GW (G₀W₀@PBEsol) run on PbSi9 (space group I-4) finished: calculated band gap Eg = 0.83 eV
DFT-PBEsol run on rutile magnesium fluoride (space group P42/mnm), cell parameters taken from CoF2 finished: calculated min. direct gap = 6.634 eV; vs observed: unstrained MgF2 (P42/mnm): optical gap 11.8 eV (single crystal, approximate one-photon absorption edge)
DFT-PBEsol run on orthorhombic hafnium zirconium titanium nitride HfZr2TiN4 (space group Fmmm) finished: volume = 11.1 Å³/atom
PW91 run on monoclinic magnesium scandium hafnium oxide MgSc6HfO12 (space group C2), biaxially strained by -0.5% in the (001) plane finished: hole effective mass (harmonic mean over directions) = 2.829 m0
PBEsol+D3 run on indium gallium telluride InGaTe2, sheet finished: average in-plane Young's modulus of the sheet = 50.23 N/m
GLLB-SC run on magnesium metagermanate ilmenite, pressure: 2.5 GPa finished: electron effective mass m* = 0.42 m0
DFT-PBEsol run on Ba3SrTa2O9 (space group P-3m1) finished: unit-cell edge length a = 5.909 Å, length of lattice vector c = 7.621 Å, crystal density = 7.246 g cm⁻³, mean nearest-neighbour distance = 2.168 Å, shortest Sr–neighbor distance in the first coordination shell = 2.373 Å, distance from strontium to the furthest atom in its first coordination sphere = 2.373 Å; vs observed: a = 5.95, c = 7.47 Å (powder)
RPBE run on AuIn2Sn2 (space group Aea2), +3% biaxial strain in the (001) plane (remark: doubtful) finished: electronic DOS in a window of about ±0.2 eV centered on the Fermi energy = 0.482 states/eV per atom
LDA (VWN) run on trigonal hafnium ditelluride (space group P-3m1), uniaxial strain ∥ [0001]: +1.2% finished: electronic DOS in a window of about ±0.2 eV centered on the Fermi energy = 0.313 states/eV per atom, average Fermi velocity = 5.220 10⁵ m/s
PBE+D3(BJ) run on trigonal zirconium tin sulfide ZrSn4S10 (space group P-3m1), biaxially strained by -1.6% in the (0001) plane finished: volume = 21.9 Å³/atom
PET-MAD-S 1.6+D3(BJ) (machine-learned potential) run on monoclinic Al10P8SbAs (space group Pm) finished: softest optical mode frequency at q = 0 (negative if unstable) = 53.33 cm⁻¹
GFN1-xTB (tight binding) run on monoclinic GeSi3 (space group Cm), uniaxial strain ∥ [100]: -0.5% finished: hole effective mass (harmonic mean over directions) = 0.271 m0, E(ε) − E(0) = 0.194 meV per atom, σ_uniaxial (tensile > 0) = -0.558 GPa
MACE-MPA-0 (machine-learned potential) run on rhombohedral zirconium hafnium oxide ZrHfO4 (space group R-3m) finished: elastic tensor component C44 = 166.9 GPa, Poisson's ratio (Hill) = 0.328, vL (polycrystal) = 6.621 km s⁻¹, polycrystalline shear wave velocity = 3.353 km s⁻¹, Debye temperature from elastic constants = 500.8 K
DFT-PBEsol run on orthorhombic magnesium cadmium oxide Mg3Cd2O5 (space group Immm), (001) biaxial strain, ε∥ = +3%, ε⊥ = 0 finished: hole effective mass (harmonic mean over directions) = 1.632 m0, E(ε) − E(0) = 19.41 meV per atom, average in-plane stress (σxx + σyy)/2 (tensile > 0) = 8.929 GPa
DFT-PBE run on CaH2O2, sheet, -3% in-plane biaxial strain finished: thickness between the outermost atoms = 4.295 Å, shortest Ca–neighbor distance in the first coordination shell = 2.350 Å, distance from calcium to the furthest atom in its first coordination sphere = 2.350 Å
PET-OMat-S (machine-learned potential) run on tetragonal Fe-Co-Au compound Fe2Co3Au3 (space group P4mm) finished: softest optical mode frequency at q = 0 (negative if unstable) = 70.36 cm⁻¹